Au₃Al (space group C2/m, no. 12) was studied in r²SCAN, where its mean atomic volume equals 16.9 Å3/atom.
Within r²SCAN, La2Fe5B4 (space group C2/m) is found to have a mean atomic volume of 13.3 Å3/atom.
Y₆Ru₅Zn (space group Cmmm, no. 65) was studied in r²SCAN, where its mean atomic volume equals 19.9 Å3/atom.
Zr₄PdGe (space group P4/mcc, no. 124) was studied in r²SCAN, where its mean atomic volume equals 20.2 Å3/atom.
Within r²SCAN, Rh₃PtGa₂ (space group Pmc2₁, no. 26) is found to have a mean atomic volume of 14.0 Å3/atom.
HfRhPtCu (space group Pmmm, no. 47) was studied in r²SCAN, where its mean atomic volume equals 15.0 Å3/atom.
Within r2SCAN+rVV10, Ag2Ga12Te19 (space group P1) is found to have a mean atomic volume of 32.8 Å3/atom.
BaMg₂RhZn (space group P4/mmm, no. 123) was studied in r²SCAN, where its mean atomic volume equals 25.4 Å3/atom.
Within r²SCAN, Mg₂Au₄Al₃ (space group Cmce, no. 64) is found to have a mean atomic volume of 17.9 Å3/atom.
Within r²SCAN, MnNi₂Cu (space group I4̄m2, no. 119) is found to have a mean atomic volume of 11.4 Å3/atom.
Within r²SCAN, Ba₂Cd₃In (space group Cm, no. 8) is found to have a mean atomic volume of 32.3 Å3/atom.
CsNd2Ag3Te5 (space group Cmcm) was studied in r2SCAN+rVV10, where its mean atomic volume equals 31.9 Å3/atom. When it is measured, the volume is 31.85 Å³/atom (293 K, diffraction).
orthorhombic CsH₂AsO₄ was studied in r²SCAN, where its mean atomic volume equals 16.0 Å3/atom. Experiment gives it a volume of 15.72 Å³/atom (diffraction).
YNb₂Ga₂ (space group I4/mmm, no. 139) was studied in r²SCAN, where its mean atomic volume equals 19.6 Å3/atom.
C₉H₁₂CuN₄O₆ (space group P1̄, no. 2) was studied in r2SCAN+rVV10, where its mean atomic volume equals 9.4 Å3/atom.
SiC3H9Cl (space group P21/m) was studied in r2SCAN+rVV10, where its mean atomic volume equals 10.8 Å3/atom. When it is measured, the volume is 11.72 Å³/atom (157 K, diffraction).
Within r²SCAN, NaNi₄S₂ (space group Cmmm, no. 65) is found to have a mean atomic volume of 14.3 Å3/atom.
CsRa₂BiO₅ (space group Immm, no. 71) was studied in r²SCAN, where its mean atomic volume equals 20.5 Å3/atom.
Within r2SCAN+U, K₂CrO₃ (space group C2/c, no. 15) is found to have a mean atomic volume of 15.3 Å3/atom.
NaFeCl₅ (space group C2/c, no. 15) was studied in r2SCAN+U+rVV10, where its mean atomic volume equals 23.3 Å3/atom.
Within r2SCAN+U+rVV10, ordered Rb₀.₅Na₀.₅FeCl₄ (space group C2/m, no. 12) is found to have a mean atomic volume of 29.1 Å3/atom.
Within r²SCAN, Li₂GaBO₄ (space group I4̄, no. 82) is found to have a mean atomic volume of 8.9 Å3/atom.
Within r²SCAN, LaMnRuC₂ (space group I4̄m2, no. 119) is found to have a mean atomic volume of 13.9 Å3/atom.
Within r2SCAN+rVV10, AgPuBr4 (space group C2/m) is found to have a mean atomic volume of 31.0 Å3/atom.